First-principles data

B2 ZnAu (Pm-3m) (sheared by +3% between the [001] and [110] axes) was studied in DFT (LDA), where its DOS within ~0.2 eV of EF equals 0.229 states/eV per atom, its avg. Fermi velocity vF equals 15.23 10⁵ m/s, its ΔE vs. the undeformed cell equals 2.860 meV per atom and its shear stress equals 1.933 GPa.

Within PBE0@PBE, ordered W0.5Mo0.5Se2 (P-6m2) (sheared by +1.2% between the [1-100] and [11-20] axes) is found to have a theoretical E_gap of 1.85 eV. As measured, W0.5Mo0.5Se2 (monolayer, P63/mmc) has an optical gap of 1.57 eV (monolayer, 300 K, photoluminescence).